DFT results

1. GeWO5 (Amm2): PET-OMAD-S (machine-learned potential) (remark: without LO-TO splitting) maximum zone-center phonon frequency (no LO-TO splitting) 875 1/cm
2. Ce2SbO2 (I4/mmm), lattice fixed to that of Ce2BiO2: GGA-PBEsol magnetic moment 0.20 μ_B/atom
3. zinc metasilicate (C2/m), under biaxial strain of -0.8% in the (010) plane: GGA-PBE elastic strain energy 1.629 meV atom⁻¹, mean in-plane stress σ_∥ (positive = tensile) -3.109 GPa
4. CdIn2Se4 (P-42m), -2.4% uniaxial strain along [100]: CHGNet 0.3.0 (machine-learned potential) atomic volume 31.3 Å³/atom
5. 2H-zinc(II) selenide, biaxially strained by +3% in the (0001) plane, cell otherwise fixed: vdW-DF-cx (remark: without LO-TO splitting) maximum zone-center phonon frequency (no LO-TO splitting) 204 1/cm [experimental value: unstrained ZnSe (zinc blende, F-43m): highest zone-centre phonon 205 cm⁻¹ (powder, 300 K, Raman scattering)]
6. ordered W0.75Mo0.25Te2 (Pm), uniaxial strain ε = -1% along [100]: PBE+D3(BJ) atomic volume 24.5 Å³/atom
7. Mn3Ir3Sn2 (P4mm): GGA-PBEsol near-Fermi-level density of states (DOS, window half-width ≈ 0.2 eV) 0.897 states/eV per atom, spin polarisation of the electronic states near the Fermi level -10.38 %, largest local magnetic moment (spin contribution) 2.866 μB
8. BaHfO2S (P4/mmm): GGA-PBEsol atomic volume 17.7 Å³/atom
9. AgZn3 (P-6m2), under biaxial strain of +3.6% in the (0001) plane: optB88-vdW mean in-plane stress σ_∥ (positive = tensile) 2.942 GPa
10. CoZnO2 (Cm): PBE+U magnetic moment 0.00 μ_B/atom
11. HfVN2 (P4/mmm), [100] axis strained by -3.6%, remaining dimensions unchanged: GGA-PBE (remark: not the ground state; doubtful) elastic strain energy 21.59 meV atom⁻¹
12. TiCrO3 (R32): SevenNet-l3i5 (machine-learned potential) atomic volume 11.1 Å³/atom
13. PbCdS2 (R-3m): r2SCAN0 calculated VBM–CBM gap 2.27 eV
14. La2CoIrO6 (P2_1/c): r²SCAN magnetic moment 0.40 μ_B/atom
15. Mn2Fe2PdNi3 (P4mm), uniaxial strain ε = -0.75% along [001]: GGA-PBEsol average strain perpendicular to the loading direction 0.292 %
16. Ba2NbZrO6 (P4/mmm): GGA-PBEsol calculated VBM–CBM gap 0.00 eV